In4GaAs5 (#82)
functional: HISS
calculated E_gap: 0.82 eV
experimental value: Ga0.2In0.8As (alloy, F-43m): band gap = 0.51 eV (film, 300 K, direct; epitaxial single crystal on (100) GaAs, n = 1e17-1e18 cm-3, electroreflectance)

rutile TiO2 (P42/mnm)
functional: TM
average volume per atom: 10.6 Å³/atom
experimental value: volume = 10.39 Å³/atom (diffraction)

ZrV4Mo (F-43m), neutral Zr vacancy, 24-atom cell
functional: HSE06
D(E) averaged from about 0.4 eV below to about 0.4 eV above EF: 0.921 states/eV per atom

TiAl2 (010) surface (#59), 3.7 Å slab
functional: PBEsol
specific surface energy: 1.66 J/m2

Zr2NiZn3, (10-10)-cut slab, slab thickness of about 9 Å, indexed in the ordered cell, Zn atoms nearest the surface replaced with Li
functional: r2SCAN
magnetization M: 0.39 μB per atom

In5Ga2AsSb6 (#8), neutral Ga-site vacancy (V_Ga) (next to 1 As and 3 Sb), supercell size: 42 atoms
functional: r²SCAN+D3(BJ)
remark: doubtful: the moment doesn't fit the electron count, so bands are partly filled on this k-mesh
total magnetization of the cell: 1.454 μ_B
maximum site-projected spin moment: 0.179 μ_B

Sr6IrRh (#38), neutral Sr-site vacancy (V_Sr) (site 2 of 4), relative to the pure elements, supercell of 24 atoms
functional: r²SCAN+D3(BJ)-ATM+SOC
remark: doubtful: it includes the strain energy of another functional's geometry
formation enthalpy: 2.19 eV

Zr2FeIn (110) surface (#123), 11.1 Å slab
functional: rMS-RPBEl
remark: doubtful
electron work function: 3.83 eV

HfZrNi12Sb2 (#139)
functional: PBEsol
D(E) averaged from about 0.4 eV below to about 0.4 eV above EF: 0.532 states/eV per atom
excess enthalpy over a mechanical mixture of P4/mmm HfNi6Sb and P4/mmm ZrNi6Sb: 0.209 meV per atom

Y2BiO2 (#139), Zn at the Bi position (Zn_Bi), substitution level 1/5
functional: r²SCAN+SOC
ΔE_sub: 1.65 eV

TiNiSnS3, atomically thin sheet
functional: r2SCAN
electron work function: 4.01 eV

Ti6TlSnC2 (#225)
functional: LDA
D(E) averaged from about 0.4 eV below to about 0.4 eV above EF: 0.835 states/eV per atom
shear modulus (VRH average): 82.83 GPa
E_VRH: 214.2 GPa
excess enthalpy over a mechanical mixture of Pm-3m Ti3SnC and Pm-3m Ti3TlC: -9.384 meV per atom
νH: 0.293
longitudinal wave velocity of the polycrystalline aggregate: 6.229 km/s